Crystal; Symmetry; Case; Theory; Remark; Result; experimental value
wurtzite Si0.5Ge0.5; -; +0.8% biaxial strain in the (10-10) plane; DFT (PBEsol); -; "lattice parameter c 6.515 angstrom; volumetric mass density 3.856 g cm⁻³; average nearest-neighbor distance ⟨d_NN⟩ 2.404 angstrom; smallest first-neighbour distance of silicon 2.404 angstrom; maximum distance from Si to its first-shell neighbors 2.433 angstrom; out-of-plane strain ε_⊥ for the (10-10) orientation -0.360 %"; -
LaY2ScO6; R3; -2% uniaxial strain along [11-20]; DFT (PBE); -; "lattice parameter c 14.90 angstrom; volumetric mass density 5.281 g cm⁻³; average nearest-neighbor distance ⟨d_NN⟩ 2.181 angstrom; smallest first-neighbour distance of oxygen 2.090 angstrom; maximum distance from O to its first-shell neighbors 2.625 angstrom; average transverse strain 0.745 %"; -
InAlO3; R32; -1% biaxial strain in the (10-10) plane; DFT (PBEsol); -; "lattice parameter c 13.46 angstrom; volumetric mass density 6.047 g cm⁻³; average nearest-neighbor distance ⟨d_NN⟩ 1.958 angstrom; smallest first-neighbour distance of indium 2.059 angstrom; maximum distance from In to its first-shell neighbors 2.295 angstrom; out-of-plane strain ε_⊥ for the (10-10) orientation 0.856 %"; -
VMnAs; P4/nmm, tetragonal; +1.5% biaxial strain in the (100) plane; DFT (PBEsol); -; lattice parameter c 6.453 angstrom; unstrained VMnAs (P4/nmm): a = 3.722, c = 6.483 Å (diffraction)
ordered Ba0.5Ca0.5F2; R-3m, rhombohedral; -0.75% biaxial strain in the (11-20) plane; DFT (PBEsol); -; "lattice parameter c 19.81 angstrom; volumetric mass density 4.306 g cm⁻³; average nearest-neighbor distance ⟨d_NN⟩ 2.391 angstrom; smallest first-neighbour distance of barium 2.591 angstrom; maximum distance from Ba to its first-shell neighbors 2.649 angstrom; out-of-plane strain ε_⊥ for the (11-20) orientation 0.964 %"; -
NbCrN2; P4/mmm; +3% uniaxial strain along [100]; DFT (PBEsol); -; "lattice parameter c 4.212 angstrom; volumetric mass density 7.326 g cm⁻³; average nearest-neighbor distance ⟨d_NN⟩ 2.106 angstrom; smallest first-neighbour distance of niobium 2.106 angstrom; maximum distance from Nb to its first-shell neighbors 2.158 angstrom; average transverse strain -0.757 %"; -
Ru7B3; P63mc, hexagonal; +2% biaxial strain in the (10-10) plane; r2SCAN meta-GGA; -; "lattice parameter c 4.805 angstrom; volumetric mass density 10.57 g cm⁻³; average nearest-neighbor distance ⟨d_NN⟩ 2.141 angstrom; smallest first-neighbour distance of ruthenium 2.123 angstrom; maximum distance from Ru to its first-shell neighbors 2.252 angstrom; out-of-plane strain ε_⊥ for the (10-10) orientation -1.775 %"; "unstrained Ru7B3 (P63mc): density 10.789 g/cm³ (X-ray); unstrained Ru7B3 (hexagonal Ru7B3, P63mc): a = 7.467, c = 4.713 Å (X-ray diffraction)"
ScAlO3 (scandium aluminate); R3c, rhombohedral; at 2.5 GPa; DFT (PBEsol); doubtful; lattice parameter c 13.06 angstrom; -
PbSrZr2O6; P4mm, tetragonal; -; DFT (PBE); doubtful; lattice parameter c 8.549 angstrom; -
KCuNbN2; P-4m2; +0.8% biaxial strain in the (100) plane; DFT (PBEsol); -; "lattice parameter c 6.274 angstrom; volumetric mass density 4.388 g cm⁻³; average nearest-neighbor distance ⟨d_NN⟩ 2.214 angstrom; smallest first-neighbour distance of potassium 2.863 angstrom; maximum distance from K to its first-shell neighbors 3.143 angstrom; out-of-plane strain ε_⊥ for the (100) orientation -0.583 %"; -
Hf2GeSiO8; I-4; +3% biaxial strain in the (110) plane; DFT (PBE); -; "lattice parameter c 10.88 angstrom; volumetric mass density 7.638 g cm⁻³; average nearest-neighbor distance ⟨d_NN⟩ 1.801 angstrom; smallest first-neighbour distance of germanium 1.795 angstrom; maximum distance from Ge to its first-shell neighbors 1.810 angstrom; out-of-plane strain ε_⊥ for the (110) orientation -2.109 %"; -
Mg2SnSiAs4; I-4; -2% biaxial strain in the (110) plane; DFT (PBEsol); -; "lattice parameter c 11.07 angstrom; volumetric mass density 4.133 g cm⁻³; average nearest-neighbor distance ⟨d_NN⟩ 2.438 angstrom; smallest first-neighbour distance of magnesium 2.576 angstrom; maximum distance from Mg to its first-shell neighbors 2.633 angstrom; out-of-plane strain ε_⊥ for the (110) orientation 1.895 %"; -
WSeS; P-6m2; -2.25% uniaxial strain along [11-20]; PBE+D3(BJ); -; "lattice parameter c 25.02 angstrom; volumetric mass density 8.908 g cm⁻³; average nearest-neighbor distance ⟨d_NN⟩ 2.451 angstrom; smallest first-neighbour distance of sulfur 2.401 angstrom; maximum distance from S to its first-shell neighbors 2.426 angstrom; average transverse strain 0.363 %"; -
Ba2PCl; R-3m, rhombohedral; -1.6% uniaxial strain along [11-20]; DFT (PBEsol); -; "lattice parameter c 22.49 angstrom; volumetric mass density 4.198 g cm⁻³; average nearest-neighbor distance ⟨d_NN⟩ 3.176 angstrom; smallest first-neighbour distance of barium 3.123 angstrom; maximum distance from Ba to its first-shell neighbors 3.354 angstrom; average transverse strain 0.522 %"; unstrained Ba2PCl (anti-α-NaFeO2 type, R-3m): a = 4.63, c = 22.71 Å, density 4.01 g/cm³
Th3Si2; P4/mbm; +2% biaxial strain in the (100) plane; r2SCAN meta-GGA; -; "lattice parameter c 4.252 angstrom; volumetric mass density 9.460 g cm⁻³; average nearest-neighbor distance ⟨d_NN⟩ 2.887 angstrom; smallest first-neighbour distance of thorium 3.134 angstrom; maximum distance from Th to its first-shell neighbors 3.620 angstrom; out-of-plane strain ε_⊥ for the (100) orientation -1.322 %"; unstrained Th3Si2 (P4/mbm): a = 7.835, c = 4.154 Å (diffraction), density 9.79 g/cm³ (X-ray)
ordered Sr0.5Ca0.5Zr0.5Ti0.5O3; I-4, tetragonal; +1% uniaxial strain along [100]; DFT-LDA; -; "lattice parameter c 7.971 angstrom; volumetric mass density 5.004 g cm⁻³; average nearest-neighbor distance ⟨d_NN⟩ 2.056 angstrom; smallest first-neighbour distance of titanium 1.934 angstrom; maximum distance from Ti to its first-shell neighbors 1.946 angstrom; average transverse strain -0.252 %"; -
K5AuCSe; R3m, rhombohedral; -; DFT (PBE); doubtful; lattice parameter c 38.14 angstrom; -
Sr2H2ClBr; P4mm, tetragonal; +1.6% uniaxial strain along [100]; DFT (PBEsol); -; "lattice parameter c 7.008 angstrom; volumetric mass density 4.038 g cm⁻³; average nearest-neighbor distance ⟨d_NN⟩ 2.683 angstrom; smallest first-neighbour distance of hydrogen 2.454 angstrom; maximum distance from H to its first-shell neighbors 2.501 angstrom"; -
In3GaPAs3; R3m; +1.5% uniaxial strain along [11-20]; DFT (PBEsol); -; "lattice parameter c 41.14 angstrom; volumetric mass density 5.287 g cm⁻³; average nearest-neighbor distance ⟨d_NN⟩ 2.545 angstrom; smallest first-neighbour distance of arsenic 2.453 angstrom; maximum distance from As to its first-shell neighbors 2.625 angstrom; average transverse strain -0.422 %"; -
TaNbCo6; P4/mmm; -2.4% biaxial strain in the (100) plane; DFT (PBE); -; "lattice parameter c 7.088 angstrom; volumetric mass density 11.16 g cm⁻³; average nearest-neighbor distance ⟨d_NN⟩ 2.505 angstrom; smallest first-neighbour distance of tantalum 2.509 angstrom; maximum distance from Ta to its first-shell neighbors 2.568 angstrom; out-of-plane strain ε_⊥ for the (100) orientation 2.294 %"; -
MnFe4B2P; I4/mcm, tetragonal; -3% biaxial strain in the (100) plane; DFT (PBEsol); -; "lattice parameter c 9.806 angstrom; volumetric mass density 7.638 g cm⁻³; average nearest-neighbor distance ⟨d_NN⟩ 2.037 angstrom; smallest first-neighbour distance of manganese 2.094 angstrom; maximum distance from Mn to its first-shell neighbors 2.222 angstrom; out-of-plane strain ε_⊥ for the (100) orientation 3.166 %"; -
Sr2TiRuO6; P4/mmm; -2.4% biaxial strain in the (100) plane; r2SCAN meta-GGA; -; "lattice parameter c 7.679 angstrom; volumetric mass density 5.970 g cm⁻³; average nearest-neighbor distance ⟨d_NN⟩ 2.078 angstrom; smallest first-neighbour distance of ruthenium 1.914 angstrom; maximum distance from Ru to its first-shell neighbors 1.988 angstrom; out-of-plane strain ε_⊥ for the (100) orientation 1.369 %"; -
Ni5Zn2Al3; P4/mmm; +1% biaxial strain in the (100) plane; DFT (PBE); -; "lattice parameter c 14.92 angstrom; volumetric mass density 6.891 g cm⁻³; average nearest-neighbor distance ⟨d_NN⟩ 2.497 angstrom; smallest first-neighbour distance of zinc 2.519 angstrom; maximum distance from Zn to its first-shell neighbors 3.009 angstrom; out-of-plane strain ε_⊥ for the (100) orientation -1.491 %"; -
Ni3Au3Sn2; R-3m; +1% biaxial strain in the (10-10) plane; r2SCAN meta-GGA; -; "lattice parameter c 24.39 angstrom; volumetric mass density 12.79 g cm⁻³; average nearest-neighbor distance ⟨d_NN⟩ 2.601 angstrom; smallest first-neighbour distance of tin 2.488 angstrom; maximum distance from Sn to its first-shell neighbors 2.926 angstrom; out-of-plane strain ε_⊥ for the (10-10) orientation -1.512 %"; -